Cl2 Po1 Te1 (C2/m, No. 12) was studied in DFT-LDA, where its calculated electronic band gap equals 0.27 eV.

As1 Ba2 I1 (R3̄m, No. 166) was studied in r2SCAN meta-GGA, where its calculated electronic band gap equals 1.51 eV.

Mg1 Mn2 O3 (Immm, No. 71) was studied in DFT-LDA (remark: not the ground state), where its calculated electronic band gap equals 0.00 eV.

Within HSE06 hybrid DFT, Mg5 Se2 Te3 (I4̄m2, No. 119) (+0.8% axial strain in the [001] direction) is found to have a calculated electronic band gap of 3.01 eV.

Within HSE06 hybrid DFT, Hf1 Ni1 Pd1 (I4mm, No. 107) is found to have a calculated electronic band gap of 0.00 eV.

Within AM05, β-tellurium trioxide (+2% axial strain in the [0001] direction) is found to have a calculated electronic band gap of 1.29 eV. In experiments on unstrained TeO3 (VF3-type rhombohedral (phase I, beta-TeO3), R-3c), the band gap is 3.25 eV (powder).

Ag1 Ru2 (P6₃/mmc, No. 194) was studied in HSEsol, where its calculated electronic band gap equals 0.00 eV.

Cu2 Ge1 Sc2 Sn1 (P3m1, No. 156) was studied in HSE06 hybrid DFT, where its calculated electronic band gap equals 0.00 eV.

RbScO2 (P63/mmc) (at 6 GPa) was studied in BEEF-vdW, where its calculated electronic band gap equals 3.60 eV.

Pt2 S1 Se1 (P4̄m2, No. 115) (-1% axial strain in the [110] direction) was studied in r²SCANh, where its calculated electronic band gap equals 1.22 eV.

Ga1 In3 O8 Zn2 (R3̄m, No. 166) was studied in DFT (PBEsol), where its calculated electronic band gap equals 1.40 eV.

Within B1WC, gallium(III) sulfide (Imm2, No. 44) (+1% biaxial (001) strain at constant perpendicular cell length) is found to have a calculated electronic band gap of 2.50 eV. Measurements on unstrained Ga2S3 (Cc) find a band gap of 3.2 eV.